PbCdSe2 (P3m1) by HSE06@PBE → calculated energy gap 1.42 eV
ordered W0.5Mo0.5Te2, 2D slab, in-plane εxx = εyy = -2% by SevenNet-l3i5 (machine-learned potential) → elastic strain energy 9.409 meV per atom, average in-plane stress σ2D (+ tensile, − compressive) -2.112 N/m
ordered Ni2Ge0.75Si0.25 (Imm2, No. 44), P = 3 GPa by RPBE → D(E) averaged from about 0.4 eV below to about 0.4 eV above EF 0.529 states/eV per atom
Se7Te5 (P1, No. 1), (001) biaxial strain, ε = +1% by PBEsol → mean atomic volume 27.3 Å³/atom
ordered PbSe0.5Te0.5 (Pm, No. 6) by r2SCAN → minimum first-shell distance around Se 3.025 Å, longest Se–neighbour distance in the first coordination sphere 3.262 Å
marcasite-type ruthenium diantimonide by PET-MAD-S 1.6+D3(BJ) (machine-learned potential) → lowest optical phonon frequency at Γ (imaginary shown as negative) 91.44 1/cm
CuNaO (I4/mmm, No. 139), (001) biaxial strain, ε = -3.6% by SevenNet-0 (machine-learned potential) → mean atomic volume 14.7 Å³/atom [observed: unstrained CuNaO (I4/mmm): volume 15.27 Å³/atom (diffraction)]
AgCo2Sn (F-43m, No. 216) by RPBE → mean atomic volume 15.7 Å³/atom